First-principles data

the lead zirconium titanium oxide Pb2ZrTiO6 (space group Fm-3m) was studied in DFT-PBE, where its mean atomic volume equals 13.5 Å3/atom.

tetragonal BiOCl (space group P4/nmm) was studied in PBE+D3(BJ), where its mean atomic volume equals 18.6 Å3/atom. In experiments on it, the volume is 18.52 Å³/atom (diffraction).

Within DFT-PBE, α-BiB3O6 (+2.25% isotropic strain within the (100) plane) is found to have a mean atomic volume of 12.8 Å3/atom. When unstrained BiB3O6 (C2) is measured, the volume is 11.13 Å³/atom (diffraction).

Within PET-MAD-S 1.6+D3(BJ) (machine-learned potential), GeSc2Se2Te2 (space group Imm2) (-3% isotropic strain within the (001) plane) is found to have a mean atomic volume of 25.1 Å3/atom.

Within DFT (LDA), Zn2SO4 (space group P2/c) (-0.75% isotropic strain within the (001) plane) is found to have a mean atomic volume of 13.2 Å3/atom.

the lead platinum sulfide PbPt3S4 (space group Pmmm) was studied in PET-OMAD-S (machine-learned potential), where its mean atomic volume equals 21.0 Å3/atom.

1T-NbSe2 (space group P-3m1) (-1.5% isotropic strain within the (0001) plane) was studied in DFT (LDA), where its mean atomic volume equals 19.7 Å3/atom. Experimentally, unstrained NbSe2 (P-6m2) has a volume of 21.56 Å³/atom (diffraction).

Pb3CdSn2S6 (space group Cmmm) (+0.75% biaxial strain in the (100) plane) was studied in DFT (r2SCAN), where its mean atomic volume equals 25.4 Å3/atom.